First-principles data

Compound & Space group & System & Method & Remark & Result & measured \\
\hline
Fe3RhN & Pm-3m & - & DFT (r2SCAN) & - & calculated energy gap 0.00 eV & - \\
beta-HgS & F-43m & - & r2SCAN+SOC & - & mean atomic volume 26.0 Å3/atom & volume = 25.05 Å³/atom (diffraction) \\
WGeC2 & P3m1 & - & DFT (PBE) & - & crystallographic density Dx 9.136 g/cm³; mean nearest-neighbour distance 2.017 Å; unit cell dimension a 3.200 Å; cell parameter along the c axis 5.751 Å; ⟨dNN⟩ (Ge site, 4-fold coordination) 2.002 Å & - \\
In3NPAs & P3m1 & [0001] axis strained uniaxially by -1.5% & PET-OMat-S (machine-learned potential) & - & strain energy per atom 1.636 meV atom⁻¹; uniaxial tensile stress (negative in compression) -1.530 GPa & - \\
HfMoTiN3 & Imm2 & - & DFT (PBE) & - & E_f -1.22 eV per atom & - \\
MnCoNi2 & Pmmm & -1.6% biaxial strain in the (001) plane & DFT (LDA) & not the ground state; doubtful & mean atomic volume 9.8 Å3/atom & - \\
ZrV5CN5 & P3m1 & under biaxial strain of +2% in the (0001) plane, other dimensions fixed & DFT (r2SCAN) & - & calculated energy gap 0.00 eV & - \\
InGaAs2 & P3m1 & +1.5% biaxial strain in the (11-20) plane & DFT (PBEsol) & - & lowest optical phonon frequency at Γ (imaginary shown as negative) 45.47 cm⁻¹ & - \\
HfSiC2 & P3m1 & -1% uniaxial strain along [0001] & HSE06@PBE & - & calculated energy gap 2.06 eV & - \\
ordered In0.75Ga0.25P & P-43m & - & DFT (PBEsol) & doubtful: it includes the strain energy of another functional's geometry & E_f -0.23 eV per atom & - \\
rock-salt sodium bromide & - & - & RPBE & - & mean atomic volume 29.8 Å3/atom & volume = 26.65 Å³/atom (305 K, diffraction) \\
costibite cobalt antimony sulfide & Pmn21 & - & optB88-vdW & - & mean atomic volume 17.4 Å3/atom & volume = 17.15 Å³/atom (diffraction) \\
GaTe & - & sheet, +6% uniaxial strain in its plane, at right angles to a shortest lattice vector & HSE06@PBE & doubtful: the step to a band edge, which was taken from another method's bands, may not hold here & ionisation energy 5.61 eV & - \\
Pd3Au2CuSn2 & Pmm2 & - & DFT (r2SCAN) & - & E_f -0.25 eV per atom & - \\
LuAu3Al7 & R-3c & - & DFT (PBE) & - & calculated energy gap 0.00 eV & - \\
MnTe & P63/mmc & at 2 GPa & PET-OMat-S (machine-learned potential) & - & mean atomic volume 22.3 Å3/atom & MnTe (Fm-3m) at ambient pressure: volume = 26.73 Å³/atom (diffraction) \\